Calculated properties

CdCoTe2 (space group Pmc21, no. 26) (transition: Néel) was studied in r2SCAN+rVV10 fit to orders, Monte Carlo, where its Néel temperature from energy mapping equals 308 K.
Within r2SCAN+U fit to orders, Monte Carlo, HeFe2F6 (space group Fm-3m, no. 225) is found to have a Néel temperature from energy mapping of 460 K.
CsMn4As3 (space group P4/mmm, no. 123) (transition: Néel) was studied in r2SCAN+rVV10 fit to orders, Monte Carlo, where its Néel temperature from energy mapping equals 447 K.
Rb3Co2O5 (space group C2/m) (transition: Néel) was studied in r2SCAN+U fit to orders, Monte Carlo, where its Néel temperature from energy mapping equals 390 K.
CrMoF6 (space group P21/c) was studied in r2SCAN+U fit to orders, Monte Carlo, where its Néel temperature from energy mapping equals 34 K.
K2NiF4-type K2FeF4 was studied in r2SCAN+U fit to orders, Monte Carlo, where its Néel temperature from energy mapping equals 45 K. When K2FeF4 (I4/mmm) is measured, the Néel temperature is 63 K (neutron diffraction).
CsCoO2 (space group Pna21, no. 33) (transition: Néel) was studied in r2SCAN+U fit to orders, Monte Carlo, where its Néel temperature from energy mapping equals 681 K. Measurements on CsCoO2 (Cmce) find a Néel temperature of 423.7 K (by muon-spin relaxation).
Within r2SCAN+U fit to orders, Monte Carlo, Ca4VO5 (space group R-3m) (transition: Néel) is found to have a Néel temperature from energy mapping of 191 K.
MnSeO4 (space group Cmcm, no. 63) was studied in r2SCAN+U fit to orders, Monte Carlo, where its Néel temperature from energy mapping equals 25 K. In the lab, MnSeO4 (Cmcm) shows a Néel temperature of 20.5 K (α, NiSO4 type).
CrSCl (space group Pmma, no. 51) (transition: Néel) was studied in r2SCAN+rVV10 fit to orders, Monte Carlo, where its Néel temperature from energy mapping equals 284 K.
MnTcO3 (space group R32, no. 155) was studied in r2SCAN+U fit to orders, Monte Carlo, where its Néel temperature from energy mapping equals 436 K.
AlRuO4 (space group I41md, no. 109) (transition: Néel) was studied in r2SCAN fit to orders, Monte Carlo, where its Néel temperature from energy mapping equals 192 K.